Tl4Nb2S11 (P-1, #2)
functional: SCAN
volume: 26.4 Å^3/atom
experiment: volume 25.44 Å³/atom (diffraction)

cubic CsPbCl3
functional: BEEF-vdW
volume: 38.7 Å^3/atom
experiment: volume 35.22 Å³/atom (diffraction)

α-Bi2Te3
functional: HSE06
volume: 36.4 Å^3/atom
experiment: volume 33.87 Å³/atom (diffraction)

hexagonal La2O3 (P-3m1, #164)
functional: rev-vdW-DF2
volume: 16.3 Å^3/atom
experiment: La2O3 (Ia-3): volume 18.62 Å³/atom (diffraction)

Ca2MgSi2O7 (P-421m, #113)
functional: r²SCAN
volume: 12.7 Å^3/atom
experiment: volume 12.81 Å³/atom (diffraction)

monoclinic KClO3 (P21/m, #11)
functional: r²SCAN
volume: 17.0 Å^3/atom
experiment: volume 17.05 Å³/atom (diffraction)

ZrSiS (P4/nmm)
functional: BLYP
volume: 18.1 Å^3/atom
experiment: volume 16.86 Å³/atom (diffraction)

SrO2 (I4/mmm, #139)
functional: MS2
volume: 14.0 Å^3/atom
experiment: volume 13.76 Å³/atom (diffraction)

ZnWO4 (P2/c)
functional: r²SCAN
volume: 11.0 Å^3/atom
experiment: volume 11.07 Å³/atom (293 K, diffraction)

spinel ZnFe2O4
functional: PBE
volume: 10.9 Å^3/atom
experiment: volume 10.74 Å³/atom (diffraction)

B2 NiGa (Pm-3m)
functional: LAK
volume: 12.5 Å^3/atom
experiment: volume 12.09 Å³/atom (diffraction)

LuAg2 (I4/mmm, #139)
functional: revPBE
volume: 21.3 Å^3/atom

USi3 (Pm-3m, #221)
functional: PBE0
volume: 16.2 Å^3/atom
experiment: volume 16.36 Å³/atom (diffraction)

BaHgS2 (Pmc21, #26)
functional: vdW-DF2
volume: 30.9 Å^3/atom
experiment: volume 27.86 Å³/atom (296 K, diffraction)

delta-TiH2
functional: PBEsol
volume: 7.0 Å^3/atom
experiment: volume 7.42 Å³/atom (diffraction)

cubic Fe3O4
functional: optB88-vdW
volume: 10.4 Å^3/atom
experiment: volume 10.56 Å³/atom (diffraction)

Ag5SbS4 (Cmc21, #36)
functional: revPBE+D3
volume: 19.4 Å^3/atom
experiment: volume 21.06 Å³/atom (diffraction)

RhAs3 (Im-3)
functional: optB86b-vdW
volume: 19.3 Å^3/atom
experiment: volume 18.86 Å³/atom (diffraction)

LaSbS2Br2 (P21/c, #14)
functional: r²SCANh
volume: 29.7 Å^3/atom
experiment: volume 28.48 Å³/atom (diffraction)

V4O7 (P-1, #2)
functional: HSE06
volume: 10.1 Å^3/atom
experiment: volume 9.82 Å³/atom (diffraction)

beta-NbPt3
functional: AM05
volume: 15.3 Å^3/atom
experiment: volume 15.35 Å³/atom (diffraction)

alpha-Na2MoO4
functional: HSE06
volume: 13.6 Å^3/atom
experiment: volume 13.50 Å³/atom (298 K, diffraction)

beta-Mo2N
functional: r²SCANh
volume: 11.8 Å^3/atom
experiment: volume 11.76 Å³/atom (diffraction)

B2 TiRu (Pm-3m, #221)
functional: SCAN
volume: 14.3 Å^3/atom
experiment: volume 14.47 Å³/atom (diffraction)